First-principles data

Task: estimate the SevenNet-0+D3(BJ) (machine-learned potential) result for Cs₂Ag₂ZrSe₄ (space group No. 21).
Answer: enthalpy of formation -1.0 eV atom⁻¹

Task: estimate the HSE06 hybrid DFT result for Fe₃Mn₂Pt₄Cu₃ (space group No. 10).
Answer: density of states within about 0.4 eV of the Fermi energy 0.300 states/eV per atom, spin polarization around the Fermi energy -31.58 % and highest spin magnetic moment among all atomic sites 4.153 μB

Q: What does N12 give for NbNi₂Sn (space group No. 225)?
A: The volume per atom is 14 Å3/atom.
In the lab, it shows a volume of 14.58 Å³/atom (diffraction).

Q: What does r2SCAN+rVV10 give for C₁₀H₁₀O₂S₂ (space group No. 15) (+0.75% biaxial strain in the (010) plane) (remark: doubtful)?
A: The harmonic mean of the directional hole effective masses is 3.353 m_0.

Q: What does r2SCAN meta-GGA give for Ta₅Al (space group No. 65) (+2.25% uniaxial strain along [010], other dimensions held)?
A: The density of states within about 0.2 eV of the Fermi energy is 0.964 states/eV per atom, the strain energy E_s is 7.396 meV per atom and the uniaxial stress σ (positive in tension) is 5.995 GPa.

Q: What does r2SCAN meta-GGA give for Mo₂Ru (space group No. 164)?
A: The density of states within about 0.2 eV of the Fermi energy is 1.135 states/eV per atom, the polycrystalline shear modulus in the Voigt-Reuss-Hill approximation is 77.37 GPa, the Young's modulus (Voigt–Reuss–Hill average) is 212.5 GPa, the elastic constant C11 is 404.6 GPa, the elastic constant C12 is 263.4 GPa and the elastic constant C13 is 186.5 GPa.

Task: estimate the r2SCAN+D3(BJ)-ATM result for Nb₈Cd (space group No. 139).
Answer: volume per atom 18 Å3/atom

Q: What does GGA-PBEsol give for Ca2CdH6 (space group I4/mmm)?
A: The enthalpy of formation is -0.3 eV atom⁻¹.

Q: What does SCAN give for Ti₂Co₄GaAl (space group No. 123) (remark: doubtful: it includes the strain energy of another functional's geometry)?
A: The enthalpy of formation is -0.6 eV atom⁻¹.

Q: What does r2SCAN meta-GGA give for Co₆PtGe₄ (space group No. 156) (+3% biaxial strain in the (0001) plane) (remark: doubtful: this method may have relaxed the cell to another structure than the given one)?
A: The net magnetic moment μ is 0.7 μB/atom.

Q: What does PET-OMat-S (machine-learned potential) give for Al₈PAs₅Sb₂ (space group No. 160)?
A: The lowest Γ-point phonon frequency excluding acoustic modes (imaginary reported as negative) is 33.29 cm⁻¹.

Task: estimate the GGA-PBEsol result for W₂Ta₃Ni (space group No. 123).
Answer: density of states within about 0.2 eV of the Fermi energy 0.935 states/eV per atom, polycrystalline shear modulus in the Voigt-Reuss-Hill approximation 86.92 GPa, Young's modulus (Voigt–Reuss–Hill average) 233.1 GPa, ν_H 0.341, longitudinal acoustic velocity (polycrystalline average) 4.598 km s⁻¹ and polycrystalline transverse sound velocity 2.259 km s⁻¹

Task: estimate the MACE-MPA-0 (machine-learned potential) result for In₆O (space group No. 166).
Answer: lowest Γ-point phonon frequency excluding acoustic modes (imaginary reported as negative) 18.87 cm⁻¹

Task: estimate the HSE06 hybrid DFT result for Fe2MnPd (space group Fm-3m) (at 5 GPa).
Answer: net magnetic moment μ 2.6 μB/atom

Q: What does HSE06 hybrid DFT give for Zr₅W₂ (space group No. 166) (remark: doubtful: the cells may differ in a second way, such as a distortion that only some of them made, so their differences needn't come from the stated change)?
A: The density of states within about 0.2 eV of the Fermi energy is 0.851 states/eV per atom.

Task: estimate the GGA-PBEsol result for Y2LuZn6Al6 (space group Fmmm).
Answer: density 5.683 g/cm3, avg. NN distance r_NN 2.570 Å, unit cell dimension a 5.683 Å, unit-cell edge length b 10.93 Å, unit-cell edge length c 17.06 Å and ⟨d⟩ from the Lu site to its 16 NNs 3.229 Å

Task: estimate the PET-OMAD-S (machine-learned potential) result for YCuSnS₃ (space group No. 11) (-1.5% biaxial strain in the (001) plane).
Answer: strain energy E_s 2.548 meV per atom and direction-averaged in-plane stress σ_ip (positive for tension) -1.369 GPa

Q: What does SevenNet-l3i5 (machine-learned potential) give for RbAgSiCl6 (space group P312) (at 4 GPa)?
A: The volume per atom is 25 Å3/atom.

Task: estimate the MACE-MPA-0 (machine-learned potential) result for SrAuO₂ (space group No. 65) (remark: without LO-TO splitting).
Answer: maximum zone-center phonon frequency (no LO-TO splitting) 464 cm⁻¹

Task: estimate the r2SCAN meta-GGA result for BaVSbO₆ (space group No. 149) (on the lattice of BaTaSbO6).
Answer: median of the optical transition energies 5.825 eV

Q: What does HISS give for 1T-VSe₂ (space group No. 164) (at 0.5 GPa)?
A: The highest spin magnetic moment among all atomic sites is 1.763 μB.

Q: What does rVV10 give for ScBiH2ClI3 (space group P3m1) (remark: without LO-TO splitting)?
A: The maximum zone-center phonon frequency (no LO-TO splitting) is 867 cm⁻¹.

Q: What does rMS-RPBEl give for BaTi2HfO6 (space group P4/mmm)?
A: The density of states within about 0.2 eV of the Fermi energy is 0.464 states/eV per atom.

Task: estimate the GGA-PBEsol result for Zr₄Hf₅Ti₃V₄ (space group No. 107).
Answer: density of states within about 0.4 eV of the Fermi energy 1.660 states/eV per atom

Q: What does r2SCAN meta-GGA give for β-CsPbBr₃ (-1% uniaxial strain along [100])?
A: The strain energy E_s is 0.213 meV per atom and the uniaxial stress σ (positive in tension) is -0.146 GPa.

Q: What does HSE06 hybrid DFT give for LaTlSeTe (space group R3m)?
A: The elastic constant C33 is 42.92 GPa, the elastic constant C44 is 19.15 GPa, the ν_H is 0.257, the longitudinal acoustic velocity (polycrystalline average) is 2.877 km s⁻¹, the polycrystalline transverse sound velocity is 1.646 km s⁻¹ and the Debye temperature derived from elastic moduli is 166.0 K.

Q: What does rVV10 give for C₂₀H₁₆Cl₄Cu₄P₄ (space group No. 2)?
A: The enthalpy of formation is -0.1 eV atom⁻¹.

Task: estimate the SevenNet-0 (machine-learned potential) result for CoPt₂Al₄ (space group No. 12).
Answer: volume per atom 15 Å3/atom

Task: estimate the AM05 result for Ta₂TiSiC₄ (space group No. 156) (+2% biaxial strain in the (10-10) plane).
Answer: density of states within about 0.2 eV of the Fermi energy 0.476 states/eV per atom, strain energy E_s 8.479 meV per atom and direction-averaged in-plane stress σ_ip (positive for tension) 5.451 GPa

Task: estimate the HSEsol result for Hf3B4 (space group Immm) (at 15 GPa).
Answer: theoretical energy gap 0.0 eV

Task: estimate the MACE-MPA-0 (machine-learned potential) result for BaBiCuS₃ (space group No. 63).
Answer: lowest Γ-point phonon frequency excluding acoustic modes (imaginary reported as negative) 30.62 cm⁻¹

Task: estimate the r2SCAN meta-GGA result for Ni₂PdIn₂ (space group No. 156).
Answer: density 9.196 g/cm3, avg. NN distance r_NN 2.542 Å, unit cell dimension a 4.250 Å, unit-cell edge length c 5.233 Å and ⟨d⟩ from the Pd site to its 11 NNs 2.784 Å